Relaxed structures from a DFT study of interstitial Al in CdTe (F-43m)

They can include metastable forms and reference structures, such as a clean host or a free molecule. Learned potentials proposed many of the starting structures, and made any amorphous part.

A periodic cell (AlCd64Te64, charge +2, atomic moments summing to 0.5 μB), relaxed in r2SCAN+rVV10:
129
Lattice="-13.0339 0 13.0339 0 13.0339 13.0339 -13.0339 13.0339 0" pbc="T T T"
Cd -3.278 3.276 0.019
Cd -6.556 6.547 0.032
Cd -0.07 3.334 3.279
Cd -3.291 6.565 3.322
Al -6.544 9.796 3.29
Te -8.065 8.172 4.812
Te -4.885 4.862 4.883
Te -11.434 11.404 4.878
Cd -8.303 11.543 4.942
Te -14.668 14.662 4.879
Cd -6.515 -0.002 6.515
Cd -6.466 6.475 6.54
Cd -3.218 9.728 6.539
Cd -16.286 16.283 6.534
Cd -13.018 19.544 6.54
Cd -9.877 9.666 6.632
Cd -13.07 13.071 6.551
Cd -9.807 16.329 6.552
Te -8.15 4.889 8.141
Te -14.67 11.399 8.144
Te -17.928 14.659 8.148
Te -14.659 17.915 8.147
Te -11.479 8.081 8.208
Te -4.88 8.138 8.152
Te -8.141 11.394 8.166
Te -11.403 14.661 8.152
Cd -16.307 6.536 9.784
Cd -9.755 6.498 9.804
Cd -6.486 9.745 9.814
Cd -13.084 9.799 9.825
Cd -16.289 13.047 9.769
Cd -3.239 13.015 9.805
Cd -9.798 13.059 9.806
Cd -19.547 16.288 9.777
Cd -13.038 16.297 9.785
Cd -6.535 16.341 9.822
Cd -16.277 19.538 9.789
Cd -9.783 19.55 9.777
Cd -13.028 22.806 9.777
Te -11.434 4.906 11.405
Te -8.146 8.143 11.415
Te -17.927 11.396 11.385
Te -11.401 11.397 11.409
Te -4.886 11.404 11.416
Te -21.183 14.647 11.418
Te -14.66 14.654 11.405
Te -8.137 14.659 11.41
Te -17.923 17.912 11.404
Te -11.398 17.915 11.405
Te -14.655 21.18 11.405
Te -14.711 8.157 11.451
Cd -9.748 3.313 12.987
Cd -9.77 9.782 13.045
Cd -19.502 13.049 13.006
Cd -6.521 13.03 13.046
Cd -0.055 13.005 12.986
Cd -13.019 13.05 13.028
Cd -16.276 16.301 13.021
Cd -9.785 16.284 13.029
Cd -13.043 19.534 13.021
Cd -19.535 19.553 13.033
Cd -16.295 22.793 13.035
Cd -9.786 22.768 13.015
Cd -13.048 6.54 13.051
Cd -16.313 9.834 13.061
Te -24.548 14.768 14.559
Te -14.728 4.954 14.673
Te -11.397 8.144 14.663
Te -21.108 11.337 14.725
Te -14.63 11.396 14.667
Te -8.144 11.4 14.668
Te -17.911 14.66 14.661
Te -11.4 14.662 14.671
Te -4.886 14.656 14.663
Te -21.182 17.93 14.662
Te -14.658 17.913 14.668
Te -8.134 17.896 14.663
Te -17.923 21.178 14.667
Te -11.404 21.167 14.659
Te -14.675 24.438 14.662
Te -18.04 8.273 14.787
Cd -16.248 13.049 16.243
Cd -22.988 13.22 16.182
Cd -9.787 19.511 16.245
Cd -9.769 6.533 16.297
Cd -12.99 9.782 16.3
Cd -6.517 9.777 16.292
Cd -9.769 13.034 16.29
Cd -3.273 13.031 16.298
Cd -19.514 16.335 16.252
Cd -13.03 16.29 16.29
Cd -6.519 16.26 16.297
Cd -16.292 19.552 16.278
Cd -13.074 22.773 16.25
Te -17.951 11.316 17.838
Te -14.628 8.149 17.925
Te -11.392 11.412 17.931
Te -14.667 14.648 17.927
Te -21.18 14.687 17.913
Te -8.149 14.654 17.929
Te -24.435 17.925 17.916
Te -17.922 17.929 17.922
Te -11.39 17.924 17.925
Te -21.176 21.182 17.922
Te -14.673 21.18 17.92
Te -17.926 24.435 17.921
Cd -16.265 16.327 19.525
Cd -13.071 19.521 19.522
Cd -19.554 19.563 19.546
Cd -22.804 22.808 19.548
Cd -16.305 22.816 19.545
Cd -13.019 13.035 19.552
Cd -9.773 16.28 19.551
Cd -19.441 13.122 19.651
Te -14.666 11.408 21.176
Te -17.863 14.726 21.238
Te -11.406 14.665 21.188
Te -21.174 17.927 21.181
Te -14.674 17.929 21.2
Te -24.432 21.185 21.185
Te -17.921 21.179 21.174
Te -21.185 24.443 21.175
Cd -9.774 13.035 22.801
Cd -13.036 16.295 22.804
Cd -19.557 22.812 22.775
Te -14.684 14.691 24.44
Te -21.171 21.184 24.428
Te -17.931 17.968 24.483
Te -24.423 24.439 24.453

A periodic cell (AlCd64Te64, charge +3), relaxed in r2SCAN+rVV10:
129
Lattice="-13.0339 0 13.0339 0 13.0339 13.0339 -13.0339 13.0339 0" pbc="T T T"
Cd -0.213 0.241 0.21
Cd -6.341 6.354 0.174
Cd -9.773 9.763 0.246
Cd -9.764 6.509 3.313
Cd -3.258 6.49 3.26
Cd -13.017 9.772 3.303
Cd -6.516 9.766 3.315
Cd -9.769 13.02 3.312
Cd -13.033 16.293 3.268
Te -4.889 4.87 4.891
Te -8.147 8.143 4.909
Te -11.398 11.396 4.906
Te -14.662 14.651 4.883
Cd -6.282 0.237 6.283
Cd -0.171 6.359 6.347
Cd -9.78 3.307 6.529
Cd -13.028 6.529 6.518
Cd -6.512 6.507 6.513
Cd -16.235 9.778 6.525
Cd -9.774 9.769 6.538
Cd -3.316 9.766 6.514
Cd -13.031 13.033 6.515
Cd -6.528 13.029 6.525
Cd -9.781 16.243 6.519
Cd -16.282 16.283 6.517
Te -8.15 4.904 8.149
Te -11.404 8.141 8.144
Te -4.907 8.143 8.148
Te -8.145 11.401 8.142
Te -11.399 14.642 8.148
Te -14.638 11.399 8.152
Te -17.906 14.672 8.205
Te -14.664 17.914 8.185
Cd -9.799 0.245 9.796
Cd -13.034 3.325 9.77
Cd -6.53 3.307 9.78
Cd -16.248 6.527 9.777
Cd -9.775 6.536 9.773
Cd -3.313 6.508 9.765
Cd -19.314 9.785 9.771
Cd -13.01 9.768 9.775
Cd -6.54 9.77 9.771
Cd -0.252 9.767 9.775
Cd -16.236 13.017 9.784
Cd -9.774 13.008 9.772
Cd -3.316 13.022 9.767
Cd -13.031 16.238 9.769
Cd -6.523 16.245 9.777
Cd -9.777 19.3 9.774
Te -11.403 4.907 11.401
Te -14.646 8.149 11.402
Te -8.146 8.141 11.402
Te -11.406 11.402 11.4
Te -4.907 11.396 11.396
Te -8.149 14.642 11.397
Te -14.661 14.662 11.421
Te -17.925 17.92 11.42
Te -11.443 17.867 11.444
Te -14.707 21.123 11.44
Te -17.881 11.439 11.454
Te -21.145 14.702 11.454
Cd -9.774 3.322 13.031
Cd -13.038 6.514 13.037
Cd -6.521 6.529 13.027
Cd -16.238 9.769 13.037
Cd -9.78 9.77 13.005
Cd -3.306 9.771 13.016
Cd -13.023 13.026 13.023
Cd -6.514 13.033 13.029
Cd -9.767 16.238 13.031
Cd -16.293 16.292 13.034
Cd -3.269 16.293 13.03
Cd -19.524 13.059 13.067
Cd -13.055 19.516 13.056
Te -11.403 8.149 14.644
Te -8.153 11.398 14.633
Te -14.661 4.876 14.659
Te -17.906 8.185 14.68
Te -21.136 11.433 14.707
Te -14.661 11.423 14.661
Te -24.381 14.679 14.68
Te -17.91 14.679 14.678
Te -11.421 14.662 14.661
Te -4.883 14.651 14.661
Te -21.164 17.93 14.665
Te -14.675 17.908 14.675
Te -8.183 17.914 14.664
Te -11.439 21.123 14.707
Te -17.917 21.168 14.661
Te -14.654 24.383 14.652
Cd -9.781 6.525 16.245
Cd -13.037 9.769 16.238
Cd -6.528 9.777 16.233
Cd -9.782 13.017 16.235
Cd -16.294 13.034 16.292
Cd -19.551 16.298 16.294
Cd -13.035 16.292 16.292
Cd -6.515 16.283 16.283
Cd -16.291 19.55 16.291
Cd -16.279 26.046 16.278
Te -14.679 8.185 17.906
Te -17.924 11.422 17.923
Te -11.454 11.44 17.879
Te -21.165 14.665 17.921
Te -14.68 14.679 17.908
Te -8.203 14.673 17.905
Te -24.397 17.922 17.92
Te -17.913 17.917 17.911
Te -11.421 17.92 17.924
Te -21.143 21.146 17.879
Te -14.662 21.17 17.915
Te -17.909 24.384 17.907
Cd -9.776 9.781 19.315
Cd -13.068 13.059 19.522
Cd -16.296 16.297 19.549
Cd -19.529 19.532 19.524
Te -14.711 11.436 21.134
Te -11.456 14.704 21.143
Te -21.139 17.878 21.133
Te -17.882 21.146 21.138
Te -17.925 14.665 21.163
Te -14.669 17.933 21.159
Te -24.358 21.252 21.267
Te -21.282 24.357 21.278
Al -22.813 22.809 22.812
Te -21.264 21.253 24.348
Te -14.681 14.68 24.378
Te -17.92 17.92 24.392
Te -24.361 24.332 24.359

A periodic cell (AlCd64Te64, charge +1), relaxed in r2SCAN+rVV10:
129
Lattice="-13.0339 0 13.0339 0 13.0339 13.0339 -13.0339 13.0339 0" pbc="T T T"
Cd -3.301 3.313 0.04
Cd -6.553 6.661 0.14
Cd -0.104 3.361 3.299
Cd -3.405 6.663 3.295
Al -6.819 10.079 3.552
Te -4.882 4.862 4.884
Te -8.127 8.039 4.869
Te -11.417 11.393 4.883
Te -14.674 14.661 4.894
Cd -8.351 11.554 5.08
Cd -6.526 0.01 6.522
Cd -13.04 13.046 6.525
Cd -16.288 16.287 6.535
Cd -9.783 16.301 6.521
Cd -13.028 19.55 6.535
Cd -6.488 6.432 6.552
Cd -9.882 9.546 6.622
Te -4.888 8.142 8.126
Te -14.672 11.41 8.141
Te -11.404 14.667 8.143
Te -8.187 4.893 8.177
Te -8.143 11.391 8.155
Te -17.944 14.68 8.155
Te -14.666 17.927 8.151
Te -11.544 8.1 8.28
Cd -13.064 3.275 9.799
Cd -6.533 3.275 9.787
Cd -9.799 6.503 9.835
Cd -3.26 6.525 9.778
Cd -16.336 6.558 9.834
Cd -6.494 9.743 9.791
Cd -0.014 9.792 9.784
Cd -9.786 13.044 9.778
Cd -3.26 13.044 9.819
Cd -16.282 13.066 9.755
Cd -13.034 16.301 9.774
Cd -9.796 19.55 9.764
Cd -13.15 9.818 9.89
Cd -6.559 16.392 9.873
Te -8.155 8.152 11.415
Te -17.909 11.405 11.362
Te -11.401 11.41 11.411
Te -4.902 11.403 11.414
Te -21.219 14.697 11.408
Te -14.663 14.676 11.402
Te -8.155 14.66 11.412
Te -17.927 17.932 11.404
Te -11.411 17.928 11.406
Te -14.669 21.187 11.407
Te -11.472 4.92 11.45
Te -14.789 8.205 11.525
Cd -19.503 13.081 12.932
Cd -9.803 3.301 13.036
Cd -6.519 6.522 13.038
Cd -9.78 9.783 13.049
Cd -3.267 9.772 13.04
Cd -6.527 13.033 13.045
Cd -0.051 13.044 13.029
Cd -13.017 13.063 13.02
Cd -16.288 16.313 13.027
Cd -9.795 16.287 13.027
Cd -13.038 19.56 13.032
Cd -13.1 6.56 13.077
Cd -16.447 9.827 13.181
Te -21.139 11.39 14.546
Te -14.624 11.4 14.643
Te -17.911 14.657 14.645
Te -24.559 14.768 14.642
Te -14.781 4.998 14.722
Te -11.407 8.153 14.671
Te -8.158 11.412 14.674
Te -11.415 14.678 14.682
Te -4.898 14.661 14.671
Te -21.189 17.93 14.668
Te -14.665 17.933 14.664
Te -8.143 17.895 14.654
Te -17.932 21.185 14.669
Te -11.386 21.177 14.657
Te -14.675 24.437 14.674
Te -18.216 8.439 14.956
Cd -22.872 13.117 16.077
Cd -16.198 13.075 16.233
Cd -9.778 6.529 16.299
Cd -13.013 9.79 16.307
Cd -6.525 9.783 16.297
Cd -9.783 13.043 16.299
Cd -3.273 13.034 16.3
Cd -19.523 16.31 16.257
Cd -13.049 16.307 16.303
Cd -6.531 16.273 16.305
Cd -9.81 19.468 16.26
Cd -16.3 19.556 16.288
Cd -13.05 22.778 16.265
Te -14.638 8.141 17.914
Te -17.81 11.382 17.872
Te -11.412 11.426 17.939
Te -21.172 14.676 17.907
Te -14.674 14.693 17.95
Te -8.167 14.671 17.94
Te -24.439 17.932 17.927
Te -17.933 17.929 17.921
Te -21.191 21.193 17.927
Te -14.677 21.187 17.925
Te -17.936 24.447 17.929
Te -11.439 17.928 17.956
Cd -19.561 19.564 19.547
Cd -16.309 22.818 19.55
Cd -16.224 9.743 19.573
Cd -9.784 9.787 19.556
Cd -13.042 13.049 19.564
Cd -19.343 13.11 19.604
Cd -16.302 16.332 19.567
Cd -9.797 16.292 19.567
Cd -13.098 19.537 19.568
Te -14.677 11.432 21.201
Te -11.436 14.684 21.203
Te -21.188 17.931 21.176
Te -14.715 17.949 21.237
Te -24.451 21.201 21.188
Te -17.931 21.186 21.177
Te -21.2 24.46 21.183
Te -17.907 14.765 21.29
Cd -9.795 13.05 22.81
Cd -19.567 22.823 22.782
Te -21.176 21.174 24.409
Te -24.465 24.467 24.446
Te -14.708 14.71 24.477
Te -17.981 18.031 24.549
Cd -22.834 22.779 25.993

A periodic cell (AlCd64Te64, charge +2, atomic moments summing to 0.5 μB), relaxed in r2SCAN+rVV10:
129
Lattice="-13.0339 0 13.0339 0 13.0339 13.0339 -13.0339 13.0339 0" pbc="T T T"
Cd -6.549 6.557 0.043
Cd -0.067 3.325 3.273
Cd -3.309 6.565 3.294
Al -6.587 9.853 3.327
Te -8.072 8.169 4.818
Te -4.884 4.864 4.879
Te -11.412 11.405 4.879
Te -14.663 14.657 4.878
Cd -8.308 11.564 5
Cd -6.458 6.473 6.537
Cd -3.209 9.717 6.538
Cd -13.051 13.06 6.546
Cd -16.283 16.274 6.53
Cd -9.799 16.309 6.545
Cd -13.016 19.539 6.531
Cd -9.874 9.63 6.631
Te -8.153 4.903 8.135
Te -14.669 11.399 8.137
Te -17.935 14.667 8.146
Te -14.661 17.921 8.145
Te -11.489 8.087 8.213
Te -4.88 8.143 8.15
Te -8.132 11.395 8.156
Te -11.404 14.668 8.158
Cd -13.032 3.256 9.776
Cd -6.524 3.259 9.775
Cd -16.306 6.527 9.776
Cd -9.755 6.501 9.801
Cd -6.481 9.74 9.812
Cd -13.092 9.792 9.83
Cd -16.291 13.041 9.761
Cd -9.788 13.047 9.794
Cd -3.242 13.011 9.802
Cd -13.042 16.301 9.793
Cd -6.534 16.347 9.829
Cd -16.279 19.538 9.791
Cd -9.781 19.545 9.764
Te -11.421 4.904 11.405
Te -8.147 8.15 11.412
Te -17.923 11.395 11.38
Te -11.393 11.393 11.403
Te -4.888 11.407 11.412
Te -21.185 14.658 11.415
Te -14.664 14.655 11.405
Te -8.133 14.654 11.404
Te -17.93 17.922 11.405
Te -11.394 17.925 11.408
Te -14.66 21.191 11.405
Te -14.718 8.153 11.456
Cd -9.749 3.304 13.003
Cd -13.034 6.53 13.047
Cd -9.762 9.777 13.05
Cd -19.499 13.05 12.998
Cd -13.014 13.04 13.025
Cd -6.518 13.02 13.048
Cd -0.046 13.005 13.001
Cd -16.279 16.302 13.024
Cd -9.78 16.273 13.027
Cd -3.273 16.293 13.044
Cd -13.043 19.538 13.025
Cd -19.541 19.553 13.038
Cd -16.296 22.797 13.038
Cd -9.793 22.755 12.992
Cd -16.337 9.807 13.075
Te -24.538 14.766 14.574
Te -14.727 4.954 14.663
Te -11.391 8.147 14.663
Te -21.128 11.352 14.687
Te -14.639 11.394 14.657
Te -8.144 11.407 14.672
Te -17.911 14.664 14.662
Te -11.4 14.66 14.672
Te -4.885 14.653 14.66
Te -21.178 17.933 14.668
Te -14.663 17.924 14.675
Te -8.131 17.896 14.661
Te -17.925 21.185 14.668
Te -11.402 21.174 14.662
Te -14.672 24.439 14.667
Te -18.079 8.31 14.814
Cd -22.954 13.182 16.141
Cd -16.245 13.043 16.244
Cd -9.787 19.502 16.243
Cd -13.003 9.775 16.298
Cd -9.771 13.026 16.3
Cd -19.516 16.32 16.259
Cd -13.031 16.286 16.294
Cd -6.517 16.255 16.3
Cd -22.797 19.565 16.301
Cd -16.297 19.553 16.287
Cd -19.55 22.807 16.292
Cd -13.064 22.774 16.258
Cd -16.306 26.057 16.298
Te -14.639 8.141 17.912
Te -17.936 11.338 17.857
Te -11.401 11.409 17.929
Te -21.175 14.677 17.913
Te -14.669 14.655 17.928
Te -8.153 14.659 17.931
Te -24.429 17.924 17.911
Te -17.926 17.931 17.922
Te -11.395 17.929 17.928
Te -21.178 21.193 17.922
Te -14.672 21.188 17.922
Te -17.933 24.441 17.919
Cd -16.267 16.325 19.524
Cd -13.073 19.52 19.522
Cd -19.554 19.564 19.543
Cd -16.31 22.814 19.541
Cd -13.021 13.031 19.555
Cd -9.774 16.279 19.555
Cd -22.806 22.809 19.552
Cd -19.553 26.062 19.551
Cd -19.405 13.133 19.664
Te -14.672 11.415 21.17
Te -17.861 14.746 21.248
Te -11.409 14.669 21.188
Te -21.171 17.928 21.171
Te -14.671 17.929 21.197
Te -24.435 21.192 21.18
Te -17.921 21.181 21.168
Te -21.187 24.447 21.176
Cd -13.032 9.779 22.807
Cd -9.775 13.032 22.802
Cd -19.555 22.81 22.775
Te -14.677 14.682 24.437
Te -21.166 21.181 24.417
Te -24.429 24.446 24.447
Te -17.928 17.978 24.488

A periodic cell (AlCd27Te27, charge +3), relaxed in r2SCAN+rVV10:
55
Lattice="9.7754 0 -9.7754 0 9.7754 -9.7754 9.7754 9.7754 0" pbc="T T T"
Te 11.429 11.34 -18.003
Te 14.701 14.596 -17.969
Te 17.943 17.862 -17.969
Cd 16.32 19.503 -16.359
Cd 9.78 13.004 -16.288
Cd 13.036 16.261 -16.271
Cd 12.94 9.646 -16.211
Cd 16.45 13.118 -16.205
Te 11.375 8.032 -14.662
Te 8.154 11.326 -14.711
Te 14.729 11.334 -14.736
Te 11.445 14.58 -14.704
Te 14.71 17.88 -14.706
Te 18.043 14.684 -14.638
Cd 9.812 9.808 -13.067
Cd 6.596 12.998 -13.075
Cd 13.055 12.999 -13.06
Cd 9.821 16.217 -13.084
Cd 16.258 16.249 -13.061
Cd 13.059 19.459 -13.063
Te 11.31 4.948 -11.581
Te 11.445 17.833 -11.455
Te 8.135 8.136 -11.403
Te 14.695 8.087 -11.443
Te 11.47 11.324 -11.432
Te 17.942 11.335 -11.445
Te 8.197 14.585 -11.444
Te 14.717 14.575 -11.438
Te 5.015 11.246 -11.268
Cd 12.829 3.459 -9.897
Al 6.633 9.624 -9.885
Cd 9.843 12.986 -9.857
Cd 13.067 16.215 -9.857
Cd 6.606 16.266 -9.879
Cd 9.777 19.433 -9.883
Cd 13.106 9.732 -9.799
Cd 16.323 12.956 -9.804
Cd 9.79 6.498 -9.726
Te 5.031 8.194 -8.287
Te 8.064 11.224 -8.288
Te 8.174 4.801 -8.198
Te 11.47 8.093 -8.187
Te 14.705 11.345 -8.183
Te 11.463 14.579 -8.195
Cd 4.758 11.515 -8.139
Cd 13.087 12.969 -6.565
Cd 9.828 16.243 -6.649
Cd 6.601 6.434 -6.535
Cd 9.836 9.676 -6.534
Te 4.932 4.801 -4.935
Te 8.196 8.066 -4.932
Te 11.467 11.327 -4.936
Cd 3.374 6.484 -3.333
Cd 6.599 9.664 -3.281
Cd 9.8 12.884 -3.321

A periodic cell (AlCd64Te64, charge +3), relaxed in r2SCAN+rVV10:
129
Lattice="-13.0339 0 13.0339 0 13.0339 13.0339 -13.0339 13.0339 0" pbc="T T T"
Cd -3.284 3.277 0.02
Cd -0.071 3.332 3.28
Cd -3.263 6.529 3.342
Te -8.038 8.261 4.788
Te -4.903 4.867 4.886
Te -11.399 11.409 4.863
Cd -8.309 11.574 4.947
Te -14.669 14.658 4.872
Cd -6.47 6.487 6.548
Cd -3.231 9.73 6.55
Cd -16.291 16.282 6.532
Cd -13.023 19.548 6.537
Cd -9.911 9.669 6.645
Cd -13.079 13.077 6.558
Cd -9.823 16.338 6.568
Te -8.153 4.892 8.133
Te -14.675 11.4 8.143
Te -8.13 11.401 8.103
Te -17.929 14.658 8.145
Te -14.659 17.911 8.139
Te -11.479 8.069 8.208
Te -4.873 8.129 8.155
Te -11.412 14.661 8.151
Cd -13.032 3.264 9.766
Cd -16.31 6.544 9.782
Cd -9.741 6.495 9.809
Cd -6.472 9.733 9.806
Cd -13.08 9.813 9.82
Cd -16.302 13.047 9.773
Cd -3.223 13.004 9.817
Cd -9.802 13.068 9.796
Cd -19.547 16.286 9.772
Cd -13.047 16.3 9.79
Cd -6.546 16.347 9.825
Cd -16.268 19.524 9.796
Cd -9.788 19.56 9.778
Te -11.438 4.918 11.398
Te -14.699 8.162 11.435
Te -8.145 8.155 11.408
Te -17.954 11.402 11.399
Te -11.392 11.399 11.404
Te -4.896 11.406 11.409
Te -21.187 14.641 11.42
Te -14.662 14.648 11.404
Te -8.137 14.653 11.405
Te -17.929 17.911 11.403
Te -11.395 17.914 11.402
Te -14.658 21.185 11.401
Cd -9.737 3.333 12.969
Cd -9.769 9.785 13.049
Cd -16.284 9.862 13.025
Cd -13.019 13.049 13.03
Cd -0.07 12.992 12.97
Cd -19.51 13.066 13.027
Cd -16.269 16.307 13.012
Cd -9.789 16.281 13.031
Cd -13.054 19.522 13.008
Cd -19.535 19.556 13.032
Cd -6.591 19.551 13.031
Cd -16.302 22.79 13.031
Cd -9.803 22.773 13.037
Cd -13.048 6.548 13.05
Cd -6.525 13.029 13.052
Te -24.56 14.781 14.523
Te -14.717 4.945 14.666
Te -11.398 8.145 14.661
Te -17.97 8.198 14.712
Te -14.638 11.398 14.681
Te -8.145 11.401 14.668
Te -17.907 14.664 14.661
Te -11.401 14.659 14.67
Te -4.887 14.657 14.66
Te -21.185 17.93 14.666
Te -14.661 17.913 14.672
Te -8.14 17.9 14.676
Te -17.927 21.179 14.665
Te -11.412 21.158 14.655
Te -14.678 24.439 14.662
Te -21.09 11.312 14.839
Al -19.472 9.689 16.222
Cd -16.26 13.055 16.247
Cd -23.046 13.282 16.192
Cd -19.502 16.339 16.238
Cd -9.792 19.524 16.248
Cd -13.084 22.756 16.23
Cd -9.771 6.539 16.298
Cd -12.985 9.781 16.301
Cd -6.519 9.778 16.292
Cd -9.77 13.032 16.29
Cd -3.283 13.029 16.297
Cd -6.521 16.25 16.297
Cd -13.027 16.289 16.287
Cd -16.298 19.554 16.274
Te -18.041 11.289 17.819
Te -14.64 8.163 17.927
Te -11.392 11.411 17.93
Te -14.67 14.643 17.928
Te -21.183 14.651 17.915
Te -8.151 14.651 17.927
Te -24.435 17.923 17.912
Te -17.931 17.928 17.925
Te -11.384 17.927 17.925
Te -21.181 21.186 17.919
Te -14.675 21.186 17.921
Te -17.93 24.437 17.92
Cd -9.771 9.777 19.547
Cd -6.517 13.032 19.547
Cd -16.246 16.348 19.512
Cd -9.774 16.273 19.548
Cd -13.077 19.518 19.508
Cd -19.559 19.574 19.543
Cd -16.314 22.819 19.543
Cd -13.012 13.035 19.55
Cd -19.413 13.174 19.682
Te -14.669 11.409 21.167
Te -11.407 14.665 21.188
Te -21.175 17.932 21.18
Te -14.67 17.94 21.202
Te -24.433 21.185 21.179
Te -17.924 21.181 21.175
Te -21.187 24.444 21.172
Te -17.83 14.745 21.251
Cd -9.774 13.033 22.793
Cd -26.06 22.803 22.805
Cd -19.561 22.815 22.767
Te -14.684 14.701 24.438
Te -21.181 21.208 24.438
Te -17.929 17.965 24.472
Te -24.418 24.437 24.453

A periodic cell (AlCd27Te27, charge +1), relaxed in r2SCAN+rVV10:
55
Lattice="9.7754 0 -9.7754 0 9.7754 -9.7754 9.7754 9.7754 0" pbc="T T T"
Te 14.676 14.662 -17.957
Te 11.381 11.421 -17.925
Te 17.903 17.936 -17.931
Cd 9.777 6.555 -16.323
Cd 12.99 9.786 -16.309
Te 11.384 8.148 -14.665
Te 8.12 11.417 -14.662
Te 14.636 11.404 -14.66
Te 17.912 14.66 -14.698
Te 14.642 17.945 -14.669
Al 14.625 14.595 -14.644
Te 11.384 14.656 -14.627
Cd 9.73 9.77 -13.076
Cd 13.005 6.531 -13.029
Cd 6.555 6.589 -12.979
Cd 16.29 9.775 -13.027
Cd 19.53 13.039 -13.031
Cd 12.894 12.923 -12.907
Te 11.38 4.888 -11.409
Te 14.644 8.146 -11.416
Te 8.152 8.161 -11.366
Te 4.867 11.406 -11.411
Te 17.895 11.413 -11.411
Te 14.599 14.647 -11.396
Te 8.125 14.655 -11.419
Te 11.371 17.932 -11.402
Te 11.32 11.319 -11.335
Cd 9.752 0.033 -9.776
Cd 13.006 3.26 -9.79
Cd 9.753 6.479 -9.764
Cd 6.451 9.773 -9.782
Cd 13.061 9.763 -9.754
Cd 16.275 13.032 -9.77
Cd 9.751 13.075 -9.77
Cd 12.973 16.32 -9.755
Te 11.353 8.16 -8.17
Te 8.177 11.33 -8.194
Te 8.115 4.884 -8.137
Te 4.851 8.145 -8.142
Te 14.636 11.415 -8.141
Te 11.386 14.656 -8.137
Cd 12.973 6.581 -6.589
Cd 6.595 12.955 -6.63
Cd 6.514 0.038 -6.536
Cd 3.25 3.281 -6.5
Cd 9.754 3.269 -6.517
Cd 6.483 6.529 -6.519
Cd 9.775 9.775 -6.466
Te 4.864 4.902 -4.881
Te 8.117 8.141 -4.893
Te 11.39 11.416 -4.884
Cd 6.483 3.274 -3.263
Cd 3.219 0.024 -3.242
Cd 9.731 6.55 -3.239
Cd 6.536 6.554 -0.04

A periodic cell (AlCd27Te27, charge +1), relaxed in r2SCAN+rVV10 with forces of up to 0.13 eV/Å left:
55
Lattice="9.7754 0 -9.7754 0 9.7754 -9.7754 9.7754 9.7754 0" pbc="T T T"
Te 17.711 17.692 -18.064
Te 11.103 11.088 -17.78
Te 13.909 13.89 -17.171
Cd 13.086 9.793 -16.216
Cd 9.763 13.049 -16.202
Cd 12.954 16.348 -16.15
Te 11.398 8.128 -14.659
Te 14.728 17.913 -14.656
Te 8.097 11.381 -14.633
Te 14.737 11.386 -14.607
Te 17.998 14.687 -14.644
Te 11.317 14.677 -14.523
Cd 6.593 6.55 -13.003
Cd 3.382 9.843 -13.039
Cd 9.807 9.81 -13.034
Cd 13.101 13.075 -13.043
Te 14.956 8.453 -11.591
Te 11.607 4.965 -11.359
Te 8.21 8.171 -11.377
Te 11.452 11.43 -11.428
Te 4.931 11.488 -11.35
Te 18.126 11.554 -11.378
Te 14.719 14.693 -11.411
Te 8.226 14.818 -11.43
Te 11.516 17.993 -11.399
Cd 6.63 3.372 -9.788
Cd 14.198 5.328 -9.846
Cd 3.364 6.588 -9.778
Cd 6.581 9.825 -9.759
Cd 13.198 9.898 -9.841
Cd 9.884 13.126 -9.797
Cd 9.867 6.584 -9.747
Cd 2.908 12.559 -9.708
Te 11.6 8.197 -8.225
Te 8.236 11.49 -8.203
Te 14.777 11.495 -8.171
Te 11.5 14.723 -8.165
Te 8.255 4.941 -8.125
Te 4.945 8.215 -8.127
Cd 16.291 9.77 -6.567
Cd 9.949 9.881 -6.64
Cd 9.795 16.294 -6.573
Cd 3.376 3.355 -6.53
Cd 6.627 6.619 -6.537
Cd 6.635 13.041 -6.495
Te 8.319 8.254 -5.002
Te 4.986 4.988 -4.898
Te 11.554 11.451 -4.928
Cd 6.87 10.036 -3.404
Cd 0.191 3.333 -3.318
Cd 3.451 6.708 -3.276
Cd 9.847 6.697 -3.259
Cd 6.554 3.36 -3.24
Al 6.542 6.644 -0.407
Cd 9.631 9.584 -0.066

A periodic cell (AlCd27Te27, charge +2, atomic moments summing to 0.5 μB), relaxed in r2SCAN+rVV10:
55
Lattice="9.7754 0 -9.7754 0 9.7754 -9.7754 9.7754 9.7754 0" pbc="T T T"
Cd 9.759 9.78 -19.504
Cd 16.295 16.313 -19.516
Te 11.411 11.379 -17.894
Te 14.705 14.675 -17.858
Te 17.949 17.879 -17.885
Cd 9.764 6.503 -16.217
Cd 13.037 9.825 -16.224
Cd 16.244 13.005 -16.214
Te 8.267 11.502 -14.807
Te 14.591 17.854 -14.696
Te 11.408 8.132 -14.628
Te 14.66 11.379 -14.573
Te 17.908 14.631 -14.613
Te 11.416 14.672 -14.573
Cd 6.474 9.942 -13.158
Cd 9.862 9.879 -13.056
Cd 9.757 3.252 -12.959
Cd 13.047 6.535 -12.983
Cd 16.297 9.769 -12.952
Cd 13.036 13.03 -12.964
Cd 6.578 13.07 -13.01
Cd 16.229 16.213 -12.993
Cd 9.754 16.285 -12.968
Cd 12.941 19.507 -12.957
Te 11.39 4.904 -11.379
Te 14.663 8.129 -11.355
Te 11.402 11.405 -11.323
Te 17.92 11.388 -11.347
Te 8.14 14.631 -11.331
Te 14.643 14.64 -11.316
Te 11.379 17.877 -11.318
Te 8.052 8.227 -11.25
Te 4.875 11.345 -11.134
Cd 6.526 3.234 -9.731
Cd 3.238 6.498 -9.703
Cd 9.82 6.511 -9.687
Al 6.476 9.744 -9.661
Cd 13.07 9.78 -9.743
Cd 9.751 13.012 -9.71
Cd 12.943 3.383 -9.611
Te 8.025 11.285 -8.168
Te 8.107 4.923 -8.141
Te 4.953 8.198 -8.147
Te 11.385 8.207 -8.112
Te 14.639 11.423 -8.1
Te 11.376 14.633 -8.076
Cd 9.93 3.438 -6.643
Cd 12.915 6.439 -6.58
Cd 16.305 9.772 -6.608
Cd 3.244 3.26 -6.452
Cd 6.542 6.518 -6.431
Cd 9.745 9.767 -6.433
Te 4.881 4.859 -4.828
Te 8.137 8.135 -4.809
Te 11.392 11.4 -4.824
